DFT results

HfTe₅ (Cmcm) / rev-vdW-DF2 / atomic volume: 33.2 A^3/atom [expt.: volume = 32.95 Å³/atom (diffraction)]